Simulation summary

hexagonal La2O3 (P-3m1, no. 164), +1.5% biaxial strain in the (10-10) plane; GW (G0W0 from PBE); calculated electronic band gap: 5.62 eV; vs observed: unstrained La2O3 (P-3m1): band gap = 5.4 eV (single crystal, optical absorption edge)
rhombohedral RbCd4As3 (R-3m, no. 166), +2% biaxial strain in the (0001) plane, other dimensions held; DFT-LDA (remark: doubtful); density of states within about 0.2 eV of the Fermi energy: 0.046 states/eV per atom
monoclinic Sr2HfSnO6 (C2/m, no. 12); MACE-MPA-0 (machine-learned potential); volume per atom: 13.8 Å³/atom
Hg5S3Se2 (R3m); PET-MAD-S 1.6 (machine-learned potential); formation enthalpy: -0.23 eV per atom
hexagonal GeHfO4 (P63mc, no. 186), P3m1 order with 100% unlike pairs; r2SCAN meta-GGA; crystal density: 3.464 g/cc; average distance from each atom to its closest neighbor: 1.765 Å
orthorhombic ordered HfSn0.5Ge0.5O4 (Immm, no. 71); HSE06@PBE; calculated electronic band gap: 3.84 eV
monoclinic Ni4Cd3Ge3 (P2/m, no. 10); DFT (PBEsol); bulk modulus B0: 136 GPa
monoclinic AgCuAl (C2/m, no. 12); r2SCAN meta-GGA; distance from aluminum to the closest atom in its first coordination shell: 2.597 Å; largest Al–ligand distance in the first coordination shell: 2.932 Å
CrNiP2 (P-3m1); DFT (PBEsol); lattice constant a: 3.246 Å; unit-cell parameter c: 5.314 Å; crystal density: 5.912 g/cc; average distance from each atom to its closest neighbor: 2.278 Å
rhombohedral LiNbO3 (R3c, no. 161), -2.4% biaxial strain in the (11-20) plane; DFT (PBE); energy difference ΔE with respect to the unstrained lattice: 9.610 meV per atom; direction-averaged in-plane stress σip (positive for tension): -5.949 GPa
cubic ZrPtGe (F-43m, no. 216); DFT-LDA; bulk modulus B0: 169 GPa
orthorhombic TlInAsI (Fmmm, no. 69); DFT-LDA (remark: doubtful); density of states within about 0.2 eV of the Fermi energy: 0.189 states/eV per atom